{"formula": "barium cobalt fluoride (Ba2CoF6)", "sg": "P-1", "case": "at 300 kelvin", "xc": "r2SCAN+U", "lattice thermal conductivity (a) [W/(m K)]": 1.7, "lattice thermal conductivity (b) [W/(m K)]": 1.6, "lattice thermal conductivity (c) [W/(m K)]": 1.1}
{"formula": "BeNa2B2O5", "sg": "C2/c", "case": "at 600 kelvin", "xc": "r2SCAN meta-GGA", "lattice thermal conductivity (a) [W/(m K)]": 2.1, "lattice thermal conductivity (b) [W/(m K)]": 2.0, "lattice thermal conductivity (c) [W/(m K)]": 1.4}
{"formula": "La2FeGeO6", "sg": "P-1", "case": "at 300 K", "xc": "r2SCAN+U", "lattice thermal conductivity [W/(m K)]": 2.5, "isotopically pure lattice thermal conductivity [W/(m K)]": 2.5, "lattice thermal conductivity in 100 nm grains [W/(m K)]": 2.2, "lattice thermal diffusivity [mm²/s]": 0.90, "isochoric heat capacity [MJ/(m³ K)]": 2.76, "heat capacity weighted anharmonic linewidth percent of frequency": 3.9}
{"formula": "potassium cadmium oxide (K2Cd2O3)", "sg": "P2_1/c", "case": "at 300 kelvin", "xc": "r2SCAN meta-GGA", "lattice thermal conductivity (a) [W/(m K)]": 1.1, "lattice thermal conductivity (b) [W/(m K)]": 0.91, "lattice thermal conductivity (c) [W/(m K)]": 0.89}
{"formula": "barium magnesium tin antimonide (BaMgSnSb2)", "sg": "Cmc2_1", "case": "at 300 kelvin", "xc": "r2SCAN+rVV10", "remark": "metallic, and in good metals electrons carry most of the heat; the lattice part leaves out scattering by electrons, so may be too high", "lattice thermal conductivity [W/(m K)]": 1.2, "isotopically pure lattice thermal conductivity [W/(m K)]": 1.2, "lattice thermal conductivity in 100 nm grains [W/(m K)]": 0.92, "lattice thermal diffusivity [mm²/s]": 0.99, "isochoric heat capacity [MJ/(m³ K)]": 1.22, "heat capacity weighted anharmonic linewidth percent of frequency": 2.1}
{"formula": "Ca2AsI", "sg": "R-3m", "case": "at 300 K", "xc": "r2SCAN+rVV10", "lattice thermal conductivity (a) [W/(m K)]": 2.9, "lattice thermal conductivity (b) [W/(m K)]": 2.9, "lattice thermal conductivity (c) [W/(m K)]": 1.6}
{"formula": "TiCoBi", "sg": "F-43m", "case": "at 300 K", "xc": "r2SCAN meta-GGA", "lattice thermal conductivity [W/(m K)]": 24, "isotopically pure lattice thermal conductivity [W/(m K)]": 24, "lattice thermal conductivity in 100 nm grains [W/(m K)]": 12, "lattice thermal diffusivity [mm²/s]": 11, "isochoric heat capacity [MJ/(m³ K)]": 2.16, "heat capacity weighted anharmonic linewidth percent of frequency": 0.39}
{"formula": "cesium silver protactinium telluride (Cs2Ag2PaTe4)", "sg": "C2/m", "case": "at 300 kelvin", "xc": "r2SCAN+rVV10", "lattice thermal conductivity (a) [W/(m K)]": 0.61, "lattice thermal conductivity (b) [W/(m K)]": 0.61, "lattice thermal conductivity (c) [W/(m K)]": 0.44}
{"formula": "InPO4", "sg": "I4_1/amd", "case": "at 600 kelvin", "xc": "r2SCAN meta-GGA", "lattice thermal conductivity [W/(m K)]": 4.1, "isotopically pure lattice thermal conductivity [W/(m K)]": 4.1, "lattice thermal conductivity in 100 nm grains [W/(m K)]": 3.6, "lattice thermal diffusivity [mm²/s]": 1.2, "isochoric heat capacity [MJ/(m³ K)]": 3.28, "heat capacity weighted anharmonic linewidth percent of frequency": 3.8}
{"formula": "CuSO4", "sg": "Pnma", "case": "at 600 K", "xc": "r2SCAN meta-GGA", "lattice thermal conductivity (a) [W/(m K)]": 1.7, "lattice thermal conductivity (b) [W/(m K)]": 1.5, "lattice thermal conductivity (c) [W/(m K)]": 1.3}
{"formula": "double perovskite PtZnLa2O6", "case": "at 600 kelvin", "xc": "r2SCAN meta-GGA", "lattice thermal conductivity (a) [W/(m K)]": 2.4, "lattice thermal conductivity (b) [W/(m K)]": 2.0, "lattice thermal conductivity (c) [W/(m K)]": 2.4}
{"formula": "Fe3B2O6", "sg": "Pnnm", "case": "at 600 kelvin", "xc": "r2SCAN+U", "lattice thermal conductivity [W/(m K)]": 2.6, "isotopically pure lattice thermal conductivity [W/(m K)]": 2.7, "lattice thermal conductivity in 100 nm grains [W/(m K)]": 2.3, "lattice thermal diffusivity [mm²/s]": 0.73, "isochoric heat capacity [MJ/(m³ K)]": 3.61, "heat capacity weighted anharmonic linewidth percent of frequency": 5.9}
{"formula": "pyroxene NaGe2VO6", "case": "at 300 kelvin", "xc": "r2SCAN+U", "lattice thermal conductivity [W/(m K)]": 4.6, "isotopically pure lattice thermal conductivity [W/(m K)]": 4.6, "lattice thermal conductivity in 100 nm grains [W/(m K)]": 3.6, "lattice thermal diffusivity [mm²/s]": 1.7, "isochoric heat capacity [MJ/(m³ K)]": 2.64, "heat capacity weighted anharmonic linewidth percent of frequency": 2.2}
{"formula": "barium tantalum arsenide (Ba2TaAs3)", "sg": "Cmcm", "case": "at 300 kelvin", "xc": "r2SCAN+rVV10", "remark": "metallic, and in good metals electrons carry most of the heat; the lattice part leaves out scattering by electrons, so may be too high", "lattice thermal conductivity (a) [W/(m K)]": 2.1, "lattice thermal conductivity (b) [W/(m K)]": 2.0, "lattice thermal conductivity (c) [W/(m K)]": 3.2}
{"formula": "silver indium tin selenide (AgInSnSe4)", "sg": "Imma", "case": "at 300 kelvin", "xc": "r2SCAN+rVV10", "lattice thermal conductivity (a) [W/(m K)]": 1.7, "lattice thermal conductivity (b) [W/(m K)]": 1.9, "lattice thermal conductivity (c) [W/(m K)]": 1.8, "expt.": "AgInSnSe4 (alloy, I-42d): thermal conductivity = 0.47 W/(m K) (295 K)"}
{"formula": "strontium manganese iridium oxide (SrMnIrO6)", "sg": "P312", "case": "at 600 kelvin", "xc": "r2SCAN+U", "lattice thermal conductivity [W/(m K)]": 3.4, "isotopically pure lattice thermal conductivity [W/(m K)]": 3.4, "lattice thermal conductivity in 100 nm grains [W/(m K)]": 2.8, "lattice thermal diffusivity [mm²/s]": 1.2, "isochoric heat capacity [MJ/(m³ K)]": 2.86, "heat capacity weighted anharmonic linewidth percent of frequency": 2.4}
{"formula": "TiSrGeO5", "sg": "P2_1/c", "case": "at 600 kelvin", "xc": "r2SCAN meta-GGA", "lattice thermal conductivity [W/(m K)]": 2.4, "isotopically pure lattice thermal conductivity [W/(m K)]": 2.4, "lattice thermal conductivity in 100 nm grains [W/(m K)]": 2.2, "lattice thermal diffusivity [mm²/s]": 0.81, "isochoric heat capacity [MJ/(m³ K)]": 2.98, "heat capacity weighted anharmonic linewidth percent of frequency": 5.7}
{"formula": "ordered GaSe0.5S0.5", "sg": "P-3m1", "case": "at 300 kelvin", "xc": "r2SCAN+rVV10", "lattice thermal conductivity (a) [W/(m K)]": 28, "lattice thermal conductivity (b) [W/(m K)]": 28, "lattice thermal conductivity (c) [W/(m K)]": 1.8}
{"formula": "Al2BaSe2S2", "sg": "Cccm", "case": "at 600 kelvin", "xc": "r2SCAN+rVV10", "lattice thermal conductivity [W/(m K)]": 1.4, "isotopically pure lattice thermal conductivity [W/(m K)]": 1.4, "lattice thermal conductivity in 100 nm grains [W/(m K)]": 1.1, "lattice thermal diffusivity [mm²/s]": 0.94, "isochoric heat capacity [MJ/(m³ K)]": 1.49, "heat capacity weighted anharmonic linewidth percent of frequency": 3.9}
{"formula": "copper tungsten telluride (Cu2WTe4)", "sg": "P-42m", "case": "at 300 kelvin", "xc": "r2SCAN+rVV10", "lattice thermal conductivity (a) [W/(m K)]": 4.3, "lattice thermal conductivity (b) [W/(m K)]": 4.3, "lattice thermal conductivity (c) [W/(m K)]": 1.0}
{"formula": "Mn4SiO7", "sg": "P6_3", "case": "at 300 kelvin", "xc": "r2SCAN+U", "lattice thermal conductivity [W/(m K)]": 4.3, "isotopically pure lattice thermal conductivity [W/(m K)]": 4.3, "lattice thermal conductivity in 100 nm grains [W/(m K)]": 3.2, "lattice thermal diffusivity [mm²/s]": 1.6, "isochoric heat capacity [MJ/(m³ K)]": 2.73, "heat capacity weighted anharmonic linewidth percent of frequency": 2.6}
{"formula": "molybdenum nitride (MoN2)", "sg": "P6_3/mmc", "case": "at 600 kelvin", "xc": "r2SCAN meta-GGA", "lattice thermal conductivity [W/(m K)]": 60, "isotopically pure lattice thermal conductivity [W/(m K)]": 71, "lattice thermal conductivity in 100 nm grains [W/(m K)]": 31, "lattice thermal diffusivity [mm²/s]": 16, "isochoric heat capacity [MJ/(m³ K)]": 3.75, "heat capacity weighted anharmonic linewidth percent of frequency": 0.70}
{"formula": "barium copper oxide (Ba2CuO3)", "sg": "Immm", "case": "at 300 kelvin", "xc": "r2SCAN meta-GGA", "lattice thermal conductivity (a) [W/(m K)]": 5.3, "lattice thermal conductivity (b) [W/(m K)]": 6.0, "lattice thermal conductivity (c) [W/(m K)]": 5.4}
{"formula": "Mg2Pd3O8", "sg": "C2/m", "case": "at 600 K", "xc": "r2SCAN meta-GGA", "lattice thermal conductivity [W/(m K)]": 13, "isotopically pure lattice thermal conductivity [W/(m K)]": 13, "lattice thermal conductivity in 100 nm grains [W/(m K)]": 8.3, "lattice thermal diffusivity [mm²/s]": 3.9, "isochoric heat capacity [MJ/(m³ K)]": 3.35, "heat capacity weighted anharmonic linewidth percent of frequency": 1.9}
{"formula": "Y2CuInS4", "sg": "Cmcm", "case": "at 300 K", "xc": "r2SCAN meta-GGA", "lattice thermal conductivity (a) [W/(m K)]": 1.4, "lattice thermal conductivity (b) [W/(m K)]": 0.71, "lattice thermal conductivity (c) [W/(m K)]": 1.1}
{"formula": "zinc nickel titanium oxide (ZnNiTiO4)", "sg": "Imma", "case": "at 300 kelvin", "xc": "r2SCAN+U", "lattice thermal conductivity [W/(m K)]": 12, "isotopically pure lattice thermal conductivity [W/(m K)]": 12, "lattice thermal conductivity in 100 nm grains [W/(m K)]": 6.5, "lattice thermal diffusivity [mm²/s]": 3.9, "isochoric heat capacity [MJ/(m³ K)]": 3.00, "heat capacity weighted anharmonic linewidth percent of frequency": 3.6}
{"formula": "dysprosium tungsten boride (DyWB4)", "sg": "Pbam", "case": "at 600 kelvin", "xc": "r2SCAN meta-GGA", "lattice thermal conductivity (a) [W/(m K)]": 14, "lattice thermal conductivity (b) [W/(m K)]": 13, "lattice thermal conductivity (c) [W/(m K)]": 18}
{"formula": "perovskite GaYO3", "sg": "Pnma", "case": "at 600 kelvin", "xc": "r2SCAN meta-GGA", "lattice thermal conductivity (a) [W/(m K)]": 3.5, "lattice thermal conductivity (b) [W/(m K)]": 4.0, "lattice thermal conductivity (c) [W/(m K)]": 3.9}
{"formula": "schafarzikite-type MnSb2O4", "case": "at 600 kelvin", "xc": "r2SCAN+U", "lattice thermal conductivity [W/(m K)]": 1.5, "isotopically pure lattice thermal conductivity [W/(m K)]": 1.5, "lattice thermal conductivity in 100 nm grains [W/(m K)]": 1.3, "lattice thermal diffusivity [mm²/s]": 0.62, "isochoric heat capacity [MJ/(m³ K)]": 2.37, "heat capacity weighted anharmonic linewidth percent of frequency": 6.2}
{"formula": "magnesium cobalt oxide (Mg2Co3O8)", "sg": "P-1", "case": "at 600 kelvin", "xc": "r2SCAN+U", "lattice thermal conductivity (a) [W/(m K)]": 9.7, "lattice thermal conductivity (b) [W/(m K)]": 10, "lattice thermal conductivity (c) [W/(m K)]": 7.2}
{"formula": "titanium vanadium oxide (TiVO3)", "sg": "R3c", "case": "at 600 kelvin", "xc": "r2SCAN+U", "lattice thermal conductivity (a) [W/(m K)]": 6.5, "lattice thermal conductivity (b) [W/(m K)]": 6.5, "lattice thermal conductivity (c) [W/(m K)]": 7.7}
{"formula": "titanium tin oxide (TiSnO4)", "sg": "Cm", "case": "at 300 kelvin", "xc": "r2SCAN meta-GGA", "lattice thermal conductivity [W/(m K)]": 9.0, "isotopically pure lattice thermal conductivity [W/(m K)]": 9.1, "lattice thermal conductivity in 100 nm grains [W/(m K)]": 5.8, "lattice thermal diffusivity [mm²/s]": 3.3, "isochoric heat capacity [MJ/(m³ K)]": 2.72, "heat capacity weighted anharmonic linewidth percent of frequency": 2.1}